Within HSE06 hybrid DFT, Pt10NiPd in P2/m is found to have a DOS near EF (about ±0.4 eV) of 0.665 states/eV per atom, a spin polarization P close to the Fermi level of -2.93 % and a highest spin magnetic moment among all atomic sites of 1.521 Bohr magnetons.

Within DFT-LDA, orthorhombic Co2 Si2 U1 in Fmmm is found to have a DOS near EF (about ±0.4 eV) of 1.778 states/eV per atom and a highest spin magnetic moment among all atomic sites of 1.133 Bohr magnetons.

Within DFT-LDA, orthorhombic Au1 Rh1 Sb2 Ta12 in Pmm2 (-0.8% biaxial strain in the (001) plane) is found to have a DOS near EF (about ±0.4 eV) of 0.830 states/eV per atom.

Within v2-sregTM, monoclinic ordered Pd₂Al₁.₅Ga₁.₅ in P2/c (remark: doubtful) is found to have a DOS near EF (about ±0.4 eV) of 0.270 states/eV per atom.

La4PtSeS2 in Cmmm was studied in r2SCAN+SOC, where its DOS near EF (about ±0.4 eV) equals 0.643 states/eV per atom.

triclinic Ni1 Pd1 Pt2 Zr4 in P1 (P1 order with 56% unlike pairs) was studied in r2SCAN+rVV10, where its DOS near EF (about ±0.4 eV) equals 0.748 states/eV per atom.

Within r2SCAN meta-GGA, tetragonal Au1 Cd2 Co2 Rh1 Ta2 in P-4m2 (+3% biaxial strain in the (110) plane) is found to have a DOS near EF (about ±0.4 eV) of 0.537 states/eV per atom, a spin polarization P close to the Fermi level of 4.10 % and a highest spin magnetic moment among all atomic sites of 1.624 Bohr magnetons.

Within DFT (PBEsol), UBi2 in Pnma is found to have a DOS near EF (about ±0.4 eV) of 2.400 states/eV per atom, a spin polarization P close to the Fermi level of 82.90 %, a Voigt–Reuss–Hill shear modulus of 30.05 GPa, a polycrystalline Young's modulus (Hill) of 78.41 GPa, a highest spin magnetic moment among all atomic sites of 2.112 Bohr magnetons and a ν (Hill average) of 0.305. As measured, UBi2 (Cu2Sb type, P4/nmm) has an ordered moment of 2.1 μB (for U, neutron diffraction).

orthorhombic Ge4 Li4 Y3 in Immm was studied in vdW-DF2, where its DOS near EF (about ±0.4 eV) equals 0.255 states/eV per atom.

monoclinic ordered TaSe₀.₇₅S₁.₂₅ in Cm (Cm order with 50% unlike pairs) was studied in r2SCAN+D3(BJ), where its DOS near EF (about ±0.4 eV) equals 0.441 states/eV per atom and its energy measured from that of the Cm ordering with an unlike-pair fraction of 58% equals 0.995 meV atom⁻¹.

trigonal Mo3 Se8 Ta1 in P-3m1 was studied in rVV10, where its DOS near EF (about ±0.4 eV) equals 0.516 states/eV per atom.

PuSi3 in P4/mmm was studied in HSE06 hybrid DFT, where its DOS near EF (about ±0.4 eV) equals 0.428 states/eV per atom and its highest spin magnetic moment among all atomic sites equals 4.413 Bohr magnetons.

Within HISS, Co5CuAg6 in Cmmm is found to have a DOS near EF (about ±0.4 eV) of 0.230 states/eV per atom, a spin polarization P close to the Fermi level of -13.28 % and a highest spin magnetic moment among all atomic sites of 2.385 Bohr magnetons.

tetragonal Mn1 Pt2 Zr1 in I-4m2 (spins parallel) was studied in r2SCAN meta-GGA, where its DOS near EF (about ±0.4 eV) equals 0.359 states/eV per atom, its spin polarization P close to the Fermi level equals -25.57 % and its highest spin magnetic moment among all atomic sites equals 3.970 Bohr magnetons.

tetragonal Al3 Co2 Cu1 in I4/mmm was studied in HISS, where its DOS near EF (about ±0.4 eV) equals 0.268 states/eV per atom.

hexagonal Al1 As1 N5 P5 in P-6m2 was studied in r2SCAN+D3(BJ), where its DOS near EF (about ±0.4 eV) equals 0.427 states/eV per atom.

Within r2SCAN+SOC, VWMoPd in P4mm (P4mm order with 43% unlike pairs) is found to have a DOS near EF (about ±0.4 eV) of 0.649 states/eV per atom.

alpha-cobalt metal in P6₃/mmc (spins parallel) was studied in PBEsol+SOC, where its DOS near EF (about ±0.4 eV) equals 1.038 states/eV per atom, its highest spin magnetic moment among all atomic sites equals 1.532 Bohr magnetons and its magnitude of the largest atomic orbital magnetic moment equals 0.066 Bohr magnetons. Experimentally, Co (P63/mmc) has an ordered moment of 1.71 μB (powder, for Co).

tetragonal Co3 N1 Pt1 in P-4m2 was studied in DFT-LDA (remark: not the ground state), where its DOS near EF (about ±0.4 eV) equals 1.755 states/eV per atom and its highest spin magnetic moment among all atomic sites equals 0.858 Bohr magnetons.

Within DFT-LDA, monoclinic Pt1 S6 Se2 W3 in C2/m is found to have a DOS near EF (about ±0.4 eV) of 0.402 states/eV per atom.

monoclinic ordered Zr₀.₅Ti₀.₅N in C2/m was studied in BLYP, where its DOS near EF (about ±0.4 eV) equals 0.412 states/eV per atom.

triclinic C₂₀H₂₀F₆O₄PS₁₂ in P-1 (+0.75% uniaxial strain along [010]) was studied in r2SCAN+D4, where its DOS near EF (about ±0.4 eV) equals 0.068 states/eV per atom.

Within DFT-LDA, trigonal Nb2 Pt2 S10 V1 in P-3m1 is found to have a DOS near EF (about ±0.4 eV) of 0.421 states/eV per atom, a spin polarization P close to the Fermi level of 22.93 % and a highest spin magnetic moment among all atomic sites of 1.122 Bohr magnetons.

trigonal Ir2 Mo1 Ti3 in P-3m1 was studied in BEEF-vdW, where its DOS near EF (about ±0.4 eV) equals 0.377 states/eV per atom.